Simulation summary

[hybrid DFT (HSE06)] MgV5Ru6 in Immm: calculated electronic band gap = 0.00 eV
[HISS+SOC] AgCdAlTe3 in Cm, (010) slab, 4.4-Å-thick slab: calculated electronic band gap = 2.99 eV
[DFT (PBEsol)] CuMoO4-III in P-1, (001) surface, 11.6 Å film (remark: not the ground state): calculated electronic band gap = 0.00 eV
[hybrid DFT (HSE06)] chalcopyrite CuInS2: calculated electronic band gap = 1.33 eV; vs experiment: band gap 1.5 eV (optical absorption and thermoreflectance)
[hybrid DFT (HSE06)] ordered NaCl0.8Br0.2 in C2/m, (110) slab, 3.8-Å-thick slab: calculated electronic band gap = 5.32 eV
[r²SCAN+D3(BJ)-ATM] AcOBr in P4/nmm, (100) surface, 8.5 Å film: calculated electronic band gap = 4.46 eV
[r²SCANh] B3AlNAsP2 in Pm: calculated electronic band gap = 0.82 eV
[DFT (PBEsol)] Ge5Si in P-62m: calculated electronic band gap = 0.00 eV
[DFT (PBEsol)] Fe3As in P6_3/mmc: calculated electronic band gap = 0.00 eV
[DFT (r2SCAN)] SrPtCuAl5 in Imm2, (010) slab, 14.6-Å-thick slab: calculated electronic band gap = 0.00 eV
[hybrid DFT (HSE06)] La3Pd3Ge, (010) surface slab, roughly 9 angstroms thick, using the ordered phase's crystallographic axes, outermost lanthanum atoms replaced by scandium: calculated electronic band gap = 0.00 eV
[HSE06+D3(BJ)] InGa5Te4S2 in Cm, isolated sheet, 3-layer slab: calculated electronic band gap = 1.72 eV
[HISS] Y5PdIn4 in P4/mmm, (110) surface, 7.4 Å film: calculated electronic band gap = 0.00 eV
[LAK] corundum-type In2O3 in R-3c: calculated electronic band gap = 2.13 eV; vs experiment: optical gap 3.7 eV (corundum (α))
[hybrid DFT (HSE06)] Sc4PdZnGa2 in R-3m, (11-20) slab, 9.3-Å-thick slab: calculated electronic band gap = 0.00 eV
[HISS] ordered ZnS0.25Se0.75 in P3m1: calculated electronic band gap = 2.91 eV
[MS1] Zr3Mn2Zn in P4/mmm, (110) slab, 9.0-Å-thick slab: calculated electronic band gap = 0.00 eV
[DFT (PBEsol)] Ti3Ru in P4/mmm, (110) surface, 6.4 Å film: calculated electronic band gap = 0.00 eV
[r²SCAN+SOC] Ti2TaMo2 in R-3m, (0001) slab, 9.2-Å-thick slab: calculated electronic band gap = 0.00 eV
[r²SCAN+rVV10] Mg4LaIr2 in P42/mnm: calculated electronic band gap = 0.00 eV
[hybrid DFT (HSE06)] KCaAs in P4/nmm, (100) slab, 12.7-Å-thick slab: calculated electronic band gap = 1.51 eV
[HISS] PtSbAs in P2_1/c, (001) slab, 9.4-Å-thick slab: calculated electronic band gap = 0.00 eV
[hybrid DFT (HSE06)] Ag2HgGeSeTe3 in Cm, (010) slab, 4.4-Å-thick slab: calculated electronic band gap = 2.31 eV
[r²SCAN+D3(BJ)] BaZnTiSe4 in P4/nbm, (100) slab, 12.2-Å-thick slab: calculated electronic band gap = 1.95 eV